Computed values

crystal  symmetry  case  theory  remark  result  experiment
C5H4Br2OS2  C2/c, #15  at 1 GPa  rVV10  -  calculated smallest valence-to-conduction band gap at the same k-point 2.143 eV  -
NaLaIn2Cl6  R3, #146  -  GGA-PBEsol  -  volume 30.7 Å³/atom  -
ordered Cd0.4Zn0.6Te  I-4m2, #119  -  SCAN+rVV10  -  directionally averaged hole effective mass (harmonic mean) 0.195 m_e  -
Cu3AsS4  P-43m, #215  biaxial ε∥ = -2.4%, (001) plane  MACE-MPA-0 (machine-learned potential)  -  volume 18.4 Å³/atom  unstrained Cu3AsS4 (Pmn21): volume = 18.37 Å³/atom (diffraction)
Sc2PdAuGa4  Amm2, #38  -  MACE-MPA-0 (machine-learned potential)  without LO-TO splitting  highest phonon wavenumber at q = 0 (without LO–TO splitting) 209 cm^-1  -
SrCu2O2  I4_1/amd, #141  uniaxial strain ε = +2.25% along [110]  r²SCAN  -  CBM effective mass 0.36 m_e  -
Sr4RhAg3  R-3m, #166  -  vdW-DF-C09  -  N(E) within ~0.2 eV of EF 0.530 states/eV per atom  -
LiBGeS4  I-4, #82  ordered, space group I-4, 78% unlike pairs  HSE  doubtful: it includes the strain energy of another functional's geometry  total energy minus that of the I-4 configuration in which 100% of pairs are unlike 35.86 meV per atom  -